DFT results

Q: What does LDA give for Hf2SnS4Se2 (P3m1) (at 2 GPa)?
A: The calculated VBM–CBM gap is 0.34 eV.

Q: What does SevenNet-l3i5 (machine-learned potential) give for Mg2NF (I41/amd)?
A: The ΔE_f is -1.83 eV atom⁻¹.

Q: What does LDA give for HfFeBC (P4/nmm) (remark: not the ground state)?
A: The net magnetic moment μ is 0.29 μ_B/atom.

Q: What does PBEsol give for hexagonal Mn3Ge (P63/mmc)?
A: The cell volume per atom is 11.5 Å3/atom.

Task: estimate the r²SCAN+SOC result for InGa4NAs4 (R3m).
Answer: calculated VBM–CBM gap 0.00 eV

Task: estimate the HSE06 result for CuZnGaSe3 (Cc).
Answer: calculated VBM–CBM gap 1.42 eV

Q: What does r2SCAN give for chalcopyrite AgAlSe2?
A: The calculated VBM–CBM gap is 1.78 eV.
In the lab, AgAlSe2 (I-42d) shows a band gap of 2.55 eV (chalcopyrite).

Task: estimate the r2SCAN result for Zr8C4O (P-4m2) (+1.5% biaxial strain in the (001) plane).
Answer: density of states within about 0.4 eV of the Fermi energy 0.499 states/eV per atom, strain energy per atom 8.074 meV atom⁻¹ and average in-plane stress (tensile positive) 5.350 GPa

Task: estimate the r²SCAN+D3(BJ) result for TlInCl6 (C2) (-1.2% biaxial strain in the (001) plane).
Answer: cell volume per atom 26.7 Å3/atom

Task: estimate the PBEsol+DMFT result for Sc3Fe2Cu6Ni (R-3m).
Answer: largest long-lived d-shell local moment in the paramagnetic state 1.609 μ_B, maximum short-time (τ = 0) d-shell moment 2.250 μ_B and mass enhancement m*/m 2.491

Q: What does r2SCAN give for Pb3Si4C2Ge5 (R3m) (on the lattice of Sn3Si4C2Ge5)?
A: The mean NN distance is 2.274 angstrom.

Task: estimate the SevenNet-0 (machine-learned potential) result for D023 MnPd3 (-1.5% biaxial strain in the (001) plane).
Answer: strain energy per atom 2.057 meV atom⁻¹ and average in-plane stress (tensile positive) -1.510 GPa

Task: estimate the MACE-MPA-0 (machine-learned potential) result for Ag4ScGaB2S8 (C2).
Answer: cell volume per atom 19.9 Å3/atom

Task: estimate the PBEsol result for PbTiO3 (Amm2).
Answer: cell volume per atom 12.4 Å3/atom
When PbTiO3 (P4mm) is measured, the volume is 12.67 Å³/atom (158 K, diffraction).

Task: estimate the r2SCAN result for Cu2ZnGeSTe3 (Cm) (-2.4% biaxial strain in the (001) plane).
Answer: cell volume per atom 24.3 Å3/atom

Task: estimate the HSE06 result for HfRh5 (Cmmm) (+0.5% biaxial strain in the (001) plane).
Answer: density of states within about 0.2 eV of the Fermi energy 0.707 states/eV per atom, strain energy per atom 0.926 meV atom⁻¹ and average in-plane stress (tensile positive) 1.983 GPa

Task: estimate the HSE06 result for Cs6O2ClBr (Cmmm).
Answer: ΔE_f -1.34 eV atom⁻¹

Q: What does PET-MAD-S 1.6 (machine-learned potential) give for Rh8Cu (I4/mmm) (at 8 GPa)?
A: The cell volume per atom is 13.1 Å3/atom.

Task: estimate the r2SCAN result for MnPd11 (Immm) (+1.6% biaxial strain in the (001) plane, other dimensions held) (remark: not the ground state).
Answer: density of states within about 0.4 eV of the Fermi energy 1.125 states/eV per atom, spin polarisation in the vicinity of the Fermi level -23.65 % and largest local magnetic moment (spin contribution) 4.267 μ_B

Task: estimate the r2SCAN result for wadsleyite (Mg2SiO4) (Imma).
Answer: distance from O to its farthest first-shell neighbor 2.027 angstrom

Task: estimate the r²SCAN-L result for MgSnN2O8 (C2/m).
Answer: electron effective mass 0.47 m0

Task: estimate the GAM result for RbTlAu2I4 (I222).
Answer: reciprocal of the direction-averaged inverse hole effective mass 1.302 m0

Q: What does BEEF-vdW give for Zr6SiAs2 (P-62m)?
A: The ΔE_f is -0.86 eV atom⁻¹.

Task: estimate the PBEsol result for BaLuCuS2Te (Cmcm).
Answer: electron effective mass 0.61 m0